First-principles data

Calculations on the (0 0 1) surface plane of Cu2RhSe4 in P2/m (5.7-Å-thick slab) with PBEsol yield a density of states within about 0.2 eV of the Fermi level of 0.630 states/eV per atom.
With SCAN+rVV10, we obtain for TaIr4Al5 in P4/mmm a density of states within about 0.2 eV of the Fermi level of 0.196 states/eV per atom.
Calculations on orthorhombic BaSi2 with evGW0@r2SCAN yield a calculated widest gap near the Fermi level of 1.499 eV and a calculated gap between filled and empty levels of 1.499 eV. In experiments on BaSi2 (Pnma), the band gap is 1.24 eV (diffuse reflectance).
With PBEsol, we obtain for Y2Cu2Te in P-6m2 a density of states within about 0.4 eV of the Fermi level of 0.621 states/eV per atom.
Calculations on the (0 1 0) surface plane of WAs2 in Cmc21 (11.7-Å-thick slab) with MS-B86bl yield a calculated band gap of 0.00 eV.
Calculations on the (10-10) surface plane of KBiS2 in P-3m1 (10.5-Å-thick slab) with sX-LDA yield a calculated band gap of 1.87 eV. In experiments on bulk KBiS2 (R-3m), the band gap is 1.55 eV (powder, diffuse reflectance).
With SevenNet-l3i5 (machine-learned potential), we obtain for MoAl in P4/nmm an elastic constant C44 of 59.95 GPa, a Poisson's ratio (Hill average) of 0.363, a longitudinal speed of sound in a polycrystal of 5.814 km/s, a transverse speed of sound in a polycrystal of 2.695 km/s and an elastic Debye temperature of 362.9 K.
With PBEsol, we obtain for a neutral Ru-on-Lu antisite in Lu4Ru7Ge6 in Im-3m (34-atom cell, from the pure elements) a formation energy of 2.89 eV.
Calculations on a two-dimensional structure of V2Se in P4/nmm (2-layer stack) with TM yield a work function of 3.99 eV.
With rVV10, we obtain for a neutral Ge antisite on the Te site (GeTe) (site 4 of 4) in Sn2Ge3SeTe4 in Cm (30-site supercell) a calculated widest gap near the Fermi level of 0.432 eV and a calculated gap between filled and empty levels of 0.000 eV.
With PBEsol, we obtain for NaLiMn3Te4 in Cm a volume of 27.4 Å³/atom.
Calculations on ScAuSnS4 in Imma with r²SCAN yield a formation energy of -0.97 eV/atom.
With r²SCAN, we obtain for Ti substituting for Ta in Ta2Nb2Ru in I4/mmm (1 in 10) a density of states within about 0.4 eV of the Fermi level of 0.638 states/eV per atom.
Calculations on a neutral Hf vacancy (site 2 of 2) in a sheet of Hf3TiSe8 (36-atom cell) with HSE06 yield a work function of 6.34 eV.
With r²SCAN, we obtain for the (10-10) surface of RuIr in P-3m1 (9.4 Å film) a mean distance to the nearest neighbour of 2.618 Å, a distance between the film's outermost nuclei of 7.629 Å and a shortest distance between two atoms of 2.585 Å.
With HSE06, we obtain for the (11-20) surface of BaMnWO6 in P312 (10.2 Å film) a calculated band gap of 2.92 eV.
With PBEsol+U, we obtain for Gd incorporated on the Nb sublattice (GdNb) (site 2 of 2) in BiNbO4 in P-1 (1-in-4 replacement) a net spin moment of the cell of 7 μB and a largest spin moment on one atom of 6.848 μB.
With PBEsol+D3(BJ), we obtain for BaAg2Sn2 in I4/mmm a density of states within about 0.2 eV of the Fermi level of 0.370 states/eV per atom.
With DD-RSH-CAM, we obtain for a neutral C antisite on the Si site (CSi) (next to 1 C) in Si3CGe2 in C2221 (24-site supercell) a calculated widest gap near the Fermi level of 0.737 eV and a calculated gap between filled and empty levels of 0.737 eV.
Calculations on In substituting for Pb (site 2 of 7) in Pb7SnSe3Te5 in P1 (1 in 14) with rev-vdW-DF2 (remark: doubtful: it includes the strain energy of another functional's geometry) yield a substitution energy of 0.54 eV.
Calculations on BZrN2Cl in I-4m2 with r²SCAN yield a volume of 13.8 Å³/atom.
With PBEsol, we obtain for MgIn2 in C2/c a density of states within about 0.4 eV of the Fermi level of 0.403 states/eV per atom.
Calculations on the (0 1 0) surface plane of Rb2Se5 in C2/m (12.7-Å-thick slab) with PBEsol yield an ionization energy of 4.42 eV.
Calculations on Ga incorporated on the Hg sublattice (GaHg) (site 1 of 2) in Hg2Zn4S5Se in P3m1 (1-in-6 replacement) with rev-vdW-DF2 (remark: doubtful: it includes the strain energy of another functional's geometry) yield a substitution energy of -0.65 eV.